Simulation summary

K, (110) film, about 11 Å thick, with Pb for the outermost K
functional: DFT-PBEsol
density of states within about 0.2 eV of the Fermi energy: 1.349 states/eV per atom

GeSi2C2Sn (space group Cm)
functional: DFT-PBE
computed band gap Eg: 0.00 eV

tetragonal Ba2Te3(110) slab (space group I41md), 9.4 Å thin film
functional: WC
remark: doubtful
surface energy σ: 0.49 J/m²

cubic Fe7Co (space group Im-3m)
functional: DFT-PBE
a: 5.688 Å

B1 CaSe(001) slab, 14.9 Å thin film
functional: DFT-PBE
E_vac − E_CBM: 2.61 eV
experiment: CaSe (Fm-3m): electron affinity 2.32 eV (temperature dependence of conductivity and thermionic emission)

lautite (CuAsS) (space group Pnma), (010) surface, 7.5 Å film
functional: DFT-PBEsol
density of states within about 0.2 eV of the Fermi energy: 0.305 states/eV per atom

orthorhombic ZrSnSe4 (space group Imma), neutral zirconium on the tin site (ZrSn), 24 atoms per supercell
functional: DFT-PBE
density of states within about 0.4 eV of the Fermi energy: 0.258 states/eV per atom

Cd5S3Se2 (space group I-4m2), (100) surface, 4.2 Å film
functional: DFT-PBEsol
surface energy σ: 0.33 J/m²